C18H16Cl2N4O2Se2 in P-1 was studied in HSE06+D3, where its volume equals 11.4 Å³/atom. H8TiN2F6 in P-3m1 (at 1 GPa) was studied in vdW-DF2, where its volume equals 8.5 Å³/atom. When H8TiN2F6 (P-3m1) at ambient pressure is measured, the volume is 8.39 Å³/atom (diffraction). Sr2FeCrSe6 in Fm-3m was studied in MACE-MPA-0 (machine-learned potential), where its volume equals 24.1 Å³/atom. Within r2SCAN meta-GGA, Co3Pt2Pd2Ni in P-4m2 is found to have a volume of 13.2 Å³/atom. Ta6Mo in I4/mmm was studied in r2SCAN meta-GGA, where its volume equals 17.7 Å³/atom. Within SOGGA, BaAuGa2 in Cmcm is found to have a volume of 23.5 Å³/atom. Within r2SCAN meta-GGA, Pt2Pd8MgInGe2 in I4/mmm is found to have a volume of 16.0 Å³/atom. TaV3B4 in Cm (Cm atomic arrangement) was studied in r2SCAN meta-GGA, where its volume equals 9.6 Å³/atom.